First-principles data

1. monoclinic ordered Hg0.5Zn0.5Se (C2/m, No. 12): r²SCAN+D3(BJ) shortest interatomic distance involving Hg 2.698 Å
2. SiGe (P21/m), -2.4% biaxial strain in the (001) plane: PBE (remark: without LO-TO splitting) highest phonon wavenumber at q = 0 (without LO–TO splitting) 491 1/cm; vs measured: Si0.5Ge0.5 (diamond-type random alloy, Fd-3m): highest zone-centre phonon = 490 cm⁻¹ (film, 300 K, Raman scattering)
3. rhombohedral AgCrSe2 (silver chromium diselenide) (R3m, No. 160), spins alternating (0001) planes: mBJ highest spin magnetic moment among all atomic sites 2.825 μB; vs measured: AgCrSe2 (hexagonal delafossite-type, polar R3m): ordered moment = 2.53 μB (for Cr, 1.5 K, neutron powder diffraction)
4. orthorhombic TaNb5As2P4 (Imm2, No. 44), +1% uniaxial strain along [001]: PBEsol computed energy band gap 0.00 eV
5. cubic Mg (magnesium) (Im-3m, No. 229): PBEsol N(E) within ~0.2 eV of EF 0.424 states/eV per atom, mean carrier speed at the Fermi energy 11.30 10⁵ m/s
6. YLuSi2O7 (C2): SevenNet-0 (machine-learned potential) min. optical phonon freq. at Γ (imag. as negative) 97.85 1/cm
7. Mg6ZnS7 (R-3m), -0.75% uniaxial strain along [0001]: PBE average volume per atom 17.6 Å3/atom
8. trigonal Pb2CoSe2Te (P3m1, No. 156): PBEsol ρ 8.843 g/cc, mean nearest-neighbour distance 2.712 Å, a-axis lattice constant 3.760 Å, c 11.63 Å, average distance from the Co site to its 6 nearest neighbors 2.480 Å
9. orthorhombic BaCaNI (Pmm2, No. 25), at 1 GPa: PBE average volume per atom 34.0 Å3/atom
10. orthorhombic VW2N3 (vanadium tungsten nitride) (Amm2, No. 38), +4.5% shear strain between [010] and [100]: r²SCAN mean nearest-neighbour distance 2.111 Å, minimum first-shell distance around N 2.095 Å, longest N–neighbour distance in the first coordination sphere 2.212 Å
11. rhombohedral AuLi5Cl6 (gold lithium chloride) (R3, No. 146): LDA (remark: doubtful) directionally averaged hole effective mass (harmonic mean) 3.485 m_e
12. monoclinic MgCd2CoO4 (magnesium cadmium cobalt oxide) (Cm, No. 8), -3% uniaxial strain along [001]: MACE-MPA-0 (machine-learned potential) ΔE vs. the undeformed cell 3.621 meV/atom, uniaxial stress (tension positive) -2.439 GPa
13. orthorhombic CsGeI2Br (Pmmm, No. 47), +2% uniaxial strain along [100], other dimensions held: PBEsol me* 0.19 m_e
14. Fe7Co (Im-3m): PBEsol computed energy band gap 0.00 eV
15. tetragonal ordered Ge0.75Si0.25 (P-4m2, No. 115), +1% uniaxial strain along [001]: rev-vdW-DF2 (remark: without LO-TO splitting) highest phonon wavenumber at q = 0 (without LO–TO splitting) 381 1/cm
16. orthorhombic BaPbZr2O6 (barium lead zirconium oxide) (Pmm2, No. 25): r²SCAN (remark: doubtful: it includes the strain energy of another functional's geometry) formation energy from the elements -3.18 eV per atom